First-principles data

compound, symmetry, theory, remark, result, measured
defect stannite ZnIn₂Se₄, "I-42m, No. 121", DFT-HSE06, -, computed smallest valence-to-conduction band separation at the same k-point 1.79 eV, "ZnIn2Se4 (I-42m): band gap = 1.82 eV (film, 293 K, optical absorption)"
hexagonal HfNiAl, "P-62c, No. 190", DFT-r2SCAN, -, computed bandgap 0.0 eV, -
CsBiCl6, F-43m, HSEsol, -, volume 36 Å³/atom, -
tetragonal LaMgSb, "P4/nmm, No. 129", DFT-r2SCAN, -, formation energy from the elements -0.8 eV/atom, -
monoclinic KAlICl₃, "P2₁/c, No. 14", DD-r²SCANH with spin-orbit coupling, -, computed bandgap 7.2 eV, -
beta-GaO(OH), -, DFT-HSE06, -, computed smallest valence-to-conduction band separation at the same k-point 5.20 eV; density ρ 5.39 g cm⁻³; ΔE vs. competing phases 20 meV/atom, "GaO(OH) (orthorhombic, Pnma): density = 5.2 g/cm³; GaO(OH) (α, Pnma): optical gap = 5.27 eV (direct allowed transition, sol-gel dip-coated film on quartz, UV-VIS absorption)"
gamma-Si3N4, Fd-3m, DFT-PBE, -, net spin moment 0.0 Bohr magnetons per atom, -
hexagonal LaRh₃B₂, "P6/mmm, No. 191", DFT-r2SCAN, -, density ρ 9.52 g cm⁻³; ΔE vs. competing phases 20 meV/atom; atomization energy per atom 6.16 eV/atom; N(EF) 0.48 per eV per atom, -
orthorhombic FeSI, "I2₁2₁2₁, No. 24", r²SCAN+rVV10, -, formation energy from the elements -0.3 eV/atom, -
tetragonal ThTiO₄, "I4₁/amd, No. 141", G0W0 with the Bethe-Salpeter equation (from r²SCAN), "estimated for the indirect exciton, with the direct one at 5.48 eV", computed G0W0+BSE optical gap 5.23 eV, -
Hg4OF6, Fd-3m, DFT-r2SCAN, -, density ρ 9.11 g cm⁻³; ΔE vs. competing phases 96 meV/atom; atomization energy per atom 2.21 eV/atom, -
orthorhombic CsAgHgSe₂, "Cmme, No. 67", DD-r²SCANH with spin-orbit coupling, -, computed bandgap 1.6 eV, -
monoclinic SrCO₃, "P2₁/m, No. 11", DFT-PBE, -, volume 14 Å³/atom, SrCO3 (Pnma): volume = 12.84 Å³/atom (diffraction)
cubic VCrMnAl, "F-43m, No. 216", DFT-r2SCAN, -, net spin moment 0.8 Bohr magnetons per atom, -
LT-LiCoO₂, -, r²SCAN+U, -, shear modulus 114 GPa; Young's modulus of elasticity 281 GPa, "LiCoO2 (R-3m): shear modulus = 80 GPa (pulse-echo ultrasound), Young's modulus = 191 GPa (nanoindentation)"
hexagonal Mn₅Si₃, "P6₃/mcm, No. 193", DFT-PBEsol, -, formation energy from the elements -0.4 eV/atom, formation enthalpy = -231 kJ/mol (298 K)